Computed values

| crystal | symmetry | method | remark | computed E_gap [eV] | experiment |
|---|---|---|---|---|---|
| TlCoTc2O8 | C2/m, monoclinic | HSE06 | - | 0.00 | - |
| LaPdSb | P63/mmc, hexagonal | HSE06 | - | 0.00 | - |
| C14H14Br2NbO4 | C2/c | HSE06 | - | 2.08 | - |
| KYGe2Cl8 | P-1, triclinic | HSE06 | - | 4.47 | - |
| PrMo6S8 | R-3, rhombohedral | r2SCAN | 4f levels left out | 0.00 | band gap = 0 eV (a metal, no gap) |
| Rb6AlP3 | P21/m | r2SCAN+rVV10 | - | 0.93 | - |
| La2Y3Pt2 | C2/m | r2SCAN | - | 0.00 | - |
| CsNb(PO4)2 | C2/m | GW (G₀W₀@r2SCAN) | - | 5.40 | - |
| CaY2Sn2 | P4/mbm, tetragonal | r2SCAN | - | 0.00 | - |
| KTlSb2O4 | C2 | HSE06 | - | 2.71 | - |
| NaBaHgAs | F-43m, cubic | HSE06 | - | 1.11 | - |
| BaSrNBr | R3m, rhombohedral | r2SCAN+rVV10 | - | 2.05 | - |
| KNa2LaBr6 | R3 | HSE06 | - | 5.81 | - |
| BaLaO2Cl | P4mm | HSE06 | - | 4.59 | - |
| Mg2Sc3VS8 | R-3m | r2SCAN | - | 0.66 | - |
| ZnPdF4 | I-4, tetragonal | HSE06 | - | 2.59 | - |
| NaMgNpBr6 | P-31c, trigonal | HSE06 | - | 3.76 | - |
| SrPd3Ge2 | Imma, orthorhombic | HSE06 | - | 0.00 | - |
| K2WCl2F4 | C2/m, monoclinic | HSE06 | - | 2.49 | - |
| Rb2Zn3PtF12 | R-3m, rhombohedral | HSE06 | - | 4.03 | - |
| Hf4Nb2C3P3 | C2/c, monoclinic | r2SCAN | - | 0.00 | - |
| CsTlY2Se4 | P-6m2, hexagonal | HSE06 | - | 2.23 | - |
| Sc7BBr12 | R-3, rhombohedral | HSE06 | - | 0.78 | - |
| Sm2NiSnO6 | P21/c, monoclinic | r2SCAN+U | 4f levels left out | 3.82 | - |
| Hf3Ni4P4 | Immm, orthorhombic | HSE06 | - | 0.00 | - |
| CuMnSnSe4 | Imma, orthorhombic | r2SCAN | - | 0.00 | - |
| Pu4C2Cl5 | Immm | r2SCAN | - | 0.00 | - |
| Fr3HI2 | P-3m1, trigonal | HSE06 | - | 3.64 | - |
| Na3In3SnS8 | R-3m, rhombohedral | HSE06 | - | 2.47 | - |
| CuP3O9 | P212121, orthorhombic | r2SCAN | - | 1.00 | - |
| EuClF | P4/nmm, tetragonal | r2SCAN | - | 0.81 | - |
| C12H8MoN2O4Zn | P21/m, monoclinic | HSE06 | - | 3.48 | - |